Simulation summary

GGA-PBEsol run on Li4PbSiP4 in Amm2 finished: mean atomic volume = 18.4 Å^3/atom
r²SCAN run on CsH2PO4 (cesium dihydrogen phosphate) in P2_1, under biaxial strain of -1.6% in the (001) plane finished: mean atomic volume = 14.4 Å^3/atom [experimental value: unstrained CsH2PO4 (P21): volume = 14.64 Å³/atom (diffraction)]
r²SCAN run on B32 lithium aluminide finished: mean atomic volume = 16.1 Å^3/atom
GGA-PBEsol run on HgZn3S3Se in P3m1 finished: mean atomic volume = 21.5 Å^3/atom
GGA-PBE run on ZrTaC2 in R3m finished: mean atomic volume = 15.2 Å^3/atom
rigid-ion Morse (force field) run on SiO2 (silica) in Pna2_1 (remark: doubtful) finished: mean atomic volume = 15.1 Å^3/atom [experimental value: SiO2 (P3121): volume = 12.58 Å³/atom (diffraction)]
PET-OMat-S (machine-learned potential) run on ordered In0.5Al0.5N in Pna2_1 finished: mean atomic volume = 13.0 Å^3/atom
PET-OMAD-S (machine-learned potential) run on Au7Pd3Sn2Bi3 in P3m1 finished: mean atomic volume = 21.2 Å^3/atom
PBE+D3 run on CuInCl4 in C2/m finished: mean atomic volume = 23.5 Å^3/atom
PET-OMat-S+D3(BJ) (machine-learned potential) run on ScGa2Al2N5 in C2/m finished: mean atomic volume = 9.4 Å^3/atom
GGA-PBE run on LiCo6P4 in P-6m2, under biaxial strain of -3% in the (11-20) plane finished: mean atomic volume = 10.8 Å^3/atom
PBE+D3(BJ) run on WMo2VS8 in Pmm2 finished: mean atomic volume = 17.0 Å^3/atom
GGA-PBEsol run on RuNiCu3 in I4mm finished: mean atomic volume = 11.6 Å^3/atom
optB88-vdW run on TaCu in C2/m, -1% biaxial strain in the (010) plane finished: mean atomic volume = 15.2 Å^3/atom
SevenNet-0 (machine-learned potential) run on rutile (titanium dioxide) finished: mean atomic volume = 10.7 Å^3/atom [experimental value: volume = 10.41 Å³/atom (diffraction)]
rev-vdW-DF2 run on rock salt scandium nitride finished: mean atomic volume = 11.4 Å^3/atom [experimental value: volume = 11.46 Å³/atom (diffraction)]
MACE-MPA-0 (machine-learned potential) run on Hf2NbN3 in I4/mmm finished: mean atomic volume = 11.5 Å^3/atom
MACE-MPA-0+D3(BJ) (machine-learned potential) run on MgZn5S6 in P3m1 finished: mean atomic volume = 20.0 Å^3/atom
revTPSS run on Y2CdSe4 in P3m1, under an applied pressure of 1 GPa finished: mean atomic volume = 33.0 Å^3/atom
r²SCAN run on Ga2AlN3 in P3m1 finished: mean atomic volume = 11.1 Å^3/atom
GGA-PBE run on MgCdSn2S4 in Amm2 finished: mean atomic volume = 29.3 Å^3/atom
SevenNet-l3i5 (machine-learned potential) run on NbW in I41/amd, -2% biaxial strain in the (110) plane finished: mean atomic volume = 16.8 Å^3/atom
PET-OMAD-S (machine-learned potential) run on Be2C (beryllium carbide) in Fm-3m finished: mean atomic volume = 6.7 Å^3/atom [experimental value: volume = 6.77 Å³/atom (diffraction)]
MACE-MPA-0 (machine-learned potential) run on ordered Ga1.5Al0.5O3 in R32, R32-ordered, unlike-pair fraction 50% finished: mean atomic volume = 9.6 Å^3/atom